Calculated properties

Sn4SSe7 (Cm, #8), isolated sheet, 1 layer by HSE06+D3(BJ) (remark: doubtful: it includes the strain energy of another functional's geometry) => E_f -0.3 eV/atom
Hf4TeSe3 (C2, #5) by PET-OMat-S (machine-learned potential) => mean atomic volume 21 Å³ per atom
Ag3P11 (Cm, #8), P-site Sn (Sn_P) (site 5 of 7), 1 in 22 by r2SCAN+rVV10 (remark: doubtful: it includes the strain energy of another functional's geometry) => energy of substitution 0.7 eV
VZrTe4, Te-site As (As_Te) (next to 1 V and 2 Zr) in a sheet, 1 in 24 by hybrid DFT (HSE06) (remark: doubtful: this k-mesh is coarse for a metal) => work function φ 5.2 eV
Cu9Ag (P4/m, #83) by EAM (force field) => lowest ω_opt(Γ) (< 0 if imaginary) 107.0 cm⁻¹
Ba5LaO6 (C2/m), neutral Ba vacancy (site 3 of 3), 36-atom cell by DFT (r2SCAN) => average outward relaxation of the first-neighbor shell around the defect 0.252 Å, maximum atomic displacement in the host lattice 0.292 Å
V2Mg3O8 (R-3m, #166) by PET-OMAD-S+D3(BJ) (machine-learned potential) => G_VRH 73.18 GPa, Young's modulus (Voigt–Reuss–Hill average) 183.9 GPa, elastic stiffness constant C11 215.7 GPa, elastic stiffness constant C12 70.91 GPa, elastic stiffness constant C13 80.79 GPa, elastic stiffness constant C33 238.7 GPa
NbMnAs (P-62m), (10-10) surface, 16.7 Å film by PBEsol+DMFT (remark: not the ground state) => maximum PM-phase persistent d-shell moment 3.081 μB, largest instantaneous d-electron local moment 3.329 μB
ZrRu (Cmcm) by rVV10 (remark: doubtful: it includes the strain energy of another functional's geometry) => E_f -0.5 eV/atom; vs measured: ZrRu (Pm-3m): formation enthalpy -137 kJ/mol (calorimetry)
(100)-oriented Ga2Co2Sr surface (P4/nmm, #129), 8.3 Å film by optB88-vdW => D(E) averaged from about 0.2 eV below to about 0.2 eV above E_F 0.826 states/eV per atom, spin polarization P close to the Fermi level -41.49 %, highest spin magnetic moment among all atomic sites 1.094 μB
GaAu5Sc6 (C2/m, #12) by hybrid DFT (HSE06) => D(E) averaged from about 0.4 eV below to about 0.4 eV above E_F 0.483 states/eV per atom
Cd3Zn5O8 (P3m1), Al substituting for Zn (site 5 of 5), 1 in 15 by r2SCAN+rVV10 => computed ε(lowest unoccupied) − ε(highest occupied) 0.000 eV
Sr4SbTe2Cl (I4/mmm, #139) by mBEEF => computed bandgap energy 1.7 eV
NaBC (P63/mmc), (11-20) surface, 4.2 Å film by hybrid DFT (HSE06) => conduction band minimum below the vacuum level 2.1 eV
Cu4AuZr (F-43m, #216), neutral vacancy on the Zr sublattice (V_Zr), 24-atom cell, from the pure elements by r2SCAN-L (remark: doubtful: it includes the strain energy of another functional's geometry) => defect formation enthalpy ΔH_f 2.7 eV
(311)-oriented cubic CaF2 surface, 8.2 Å film by HISS => computed lowest direct band-gap energy E_dir 8.243 eV; vs measured: bulk CaF2 (fluorite, Fm-3m): smallest direct gap 11.7 eV (single crystal, Γ15-Γ1 interband transition, above exciton peak, reflection spectra)